Computed values

compound & symmetry & system & method & result & measured \\
\hline
Mg$_{2}$SO$_{4}$ & #13 & - & PBEsol & reciprocal of the direction-averaged inverse hole effective mass 0.557 m0 & - \\
SrAl$_{6}$HfO$_{12}$ & #5 & - & HSE06@PBE & computed energy gap 5.17 eV & - \\
K$_{2}$Ge$_{2}$Se$_{5}$ & #11 & - & PBE & effective mass of electrons 0.37 m0 & - \\
GaP (gallium phosphide) & #166 & under biaxial strain of -1% in the (11-20) plane & r2SCAN & volume 20.1 Å3/atom & unstrained GaP (F-43m): volume = 20.24 Å³/atom (diffraction) \\
Pt$_{3}$NiSi$_{4}$ & #6 & under biaxial strain of +2% in the (001) plane & r2SCAN & density of states within about 0.2 eV of the Fermi energy 0.227 states/eV per atom & - \\
CuGaTe$_{2}$ (copper gallium telluride) & - & nanosheet & PBE+D3 & density of states within about 0.2 eV of the Fermi energy 0.635 states/eV per atom & - \\
Cu2InGaSe4 & I-4 & +2% biaxial strain in the (001) plane & RPBE+D3 & strain-induced change in total energy 3.348 meV per atom; half-trace of the in-plane stress tensor (compression negative) 1.139 GPa & - \\
In$_{3}$P$_{2}$As & #25 & - & r2SCAN & enthalpy of formation -0.37 eV/atom & - \\
half-Heusler ScNiSb & - & - & PBEsol & min. optical phonon freq. at Γ (imag. as negative) 204.7 cm⁻¹ & - \\
GaAs (gallium arsenide) & - & - & GW (G0W0@PBE) & computed energy gap 0.98 eV & band gap = 1.4 eV (zincblende) \\
Al$_{2}$NP & #156 & - & PBE & volumetric mass density 2.694 g/cc; average nearest-neighbour interatomic distance 2.036 Å; cell parameter a 3.486 Å; lattice constant c 5.796 Å; mean first-shell distance at the Al site 2.030 Å & - \\
galena (PbS) & Fm-3m & +3.6% uniaxial strain along [111], other dimensions held & PET-MAD-S 1.6 (machine-learned potential) & strain-induced change in total energy 8.283 meV per atom; uniaxial tensile stress (negative in compression) 2.718 GPa & - \\
MgCdZn4O6 & P2/m & +1.6% biaxial strain in the (001) plane & PBE & strain-induced change in total energy 4.887 meV per atom; half-trace of the in-plane stress tensor (compression negative) 4.402 GPa & - \\
SrAl$_{2}$TiO$_{6}$ & #44 & - & PBE & enthalpy of formation -2.83 eV/atom & - \\
ordered Ge$_{0.25}$Si$_{0.75}$O$_{2}$ & #143 & +1.6% [0001] uniaxial strain, lateral dimensions fixed & HSE06+D3(BJ) & computed energy gap 6.54 eV & - \\
Th$_{2}$BiN$_{2}$ & #139 & - & r2SCAN & cell parameter a 4.071 Å; lattice constant c 14.14 Å; volumetric mass density 9.936 g/cc; average nearest-neighbour interatomic distance 2.617 Å; min. Bi–1NN distance 3.739 Å; longest Bi bond length in the first coordination shell 4.079 Å & a = 4.075, c = 13.62 Å (X-ray diffraction), density = 10.3 g/cm³ (U2N2Sb type, body-centered tetragonal, X-ray density) \\